orthorhombic CsPbInSe$_3$ in Cmcm by HSE06 → theoretical band-gap energy 1.54 eV
tetragonal RbFeF$_4$ in I4$_1$/a by r²SCAN+U → D$_{calc}$ 3.40 g/cm³
NaCu3S3 in P3m1, no spin by r²SCAN → formation energy from the elements -0.46 eV atom⁻¹
tetragonal ScIBr in I4/m by r²SCAN+rVV10 → formation energy from the elements -1.50 eV atom⁻¹
hexagonal GdAuSb in P6$_3$/mmc by r²SCAN → exothermicity of the N$_2$ uptake reaction 2.68 eV per molecule, N$_2$ uptake by weight in the first reaction step 0.5 %
Cs2SiP2 in Ibam by PBE → volume 34.3 Å³ per atom; vs lab value: volume 32.66 Å³/atom (diffraction)
cubic ZnCr$_2$Se$_4$ in Fd-3m, double counting: following, kelvin: 600 by PBEsol+DMFT at 600 K → relative spectral weight of the magnetic ions at the poorer edge of that gap 22 %
monoclinic CuVF$_8$ in C2/m by r²SCAN+U → highest magnetic moment on any atom 1.16 Bohr magnetons, magnetization 0.00 T, energy of the lowest non-ferromagnetic order relative to the ferromagnetic state -144 meV per magnetic atom
trigonal CaCuTeI in P3m1 by r²SCAN → magnetic moment per atom 0.00 μB/atom
monoclinic SiPNCl$_6$ in C2/m by r²SCAN+D4 → D$_{calc}$ 2.06 g/cm³, formation energy ΔE$_{cp}$ relative to the most competing phases 116 meV per atom
Li2TiN2 in P-3m1 by HSE06 → theoretical smallest direct gap 2.63 eV, D$_{calc}$ 3.45 g/cm³, formation energy ΔE$_{cp}$ relative to the most competing phases 19 meV per atom
tetragonal Na$_2$CuF$_4$ in I4/mmm by r²SCAN → D$_{calc}$ 3.56 g/cm³, formation energy ΔE$_{cp}$ relative to the most competing phases 261 meV per atom, energy of cohesion 3.62 eV atom⁻¹, DOS(E$_F$) 0.51 per eV per atom